How well do first-principles methods describe beta′-AgZn (Pm-3m)?

Formation energy
- calculated, DFT-PBEsol: -0.06 eV/atom
- calculated, revTPSS: -0.066 eV/atom
- calculated, DFT (LDA): -0.066 eV/atom
- calculated, PET-MAD-S 1.6 (machine-learned potential): -0.043 eV/atom
- calculated, SevenNet-0 (machine-learned potential): -0.053 eV/atom
- calculated, revPBE+D3(BJ): -0.068 eV/atom
- calculated, MACE-MPA-0 (machine-learned potential): -0.048 eV/atom
- calculated, PET-OMAD-S (machine-learned potential): -0.072 eV/atom
- calculated, SevenNet-l3i5 (machine-learned potential): -0.051 eV/atom
- calculated, DFT-r2SCAN: -0.032 eV/atom
- calculated, PET-OMat-S (machine-learned potential): -0.052 eV/atom
- lab: -6.27 kJ/mol, or -0.0325 eV/atom (formation enthalpy, β-brass (B2), 298 K)
- lab: -13 kJ/mol, or -0.068 eV/atom (formation enthalpy)

C44
- calculated, SevenNet-0 (machine-learned potential): 18.91 GPa
- calculated, CHGNet 0.3.0 (machine-learned potential): 8.75 GPa
- calculated, MACE-MPA-0 (machine-learned potential): 47.83 GPa
- calculated, PET-OMat-S (machine-learned potential): 53.53 GPa
- calculated, PET-OMAD-S (machine-learned potential): 62.71 GPa
- calculated, optB88-vdW: 48.74 GPa
- calculated, PBE+D3(BJ): 69.55 GPa
- calculated, DFT-PBE: 54.65 GPa
- calculated, DFT-r2SCAN: 62.43 GPa
- calculated, DFT (LDA): 72.28 GPa
- calculated, SevenNet-l3i5 (machine-learned potential): 19.02 GPa
- calculated, RPBE: 48.11 GPa
- calculated, DFT-PBEsol: 66.82 GPa
- calculated, PET-MAD-S 1.6 (machine-learned potential): 61 GPa
- lab: 54.8 GPa (ultrasonic pulse-echo data of Matsuo 1980)

Lattice constant a
- calculated, DFT-r2SCAN: 3.142 Å
- calculated, DFT (LDA): 3.08 Å
- calculated, DFT-PBEsol: 3.118 Å
- calculated, DFT-PBE: 3.184 Å
- lab: 3.15 Å (β, CsCl type)
- lab: 3.16 Å (β', B2, medium-temperature phase)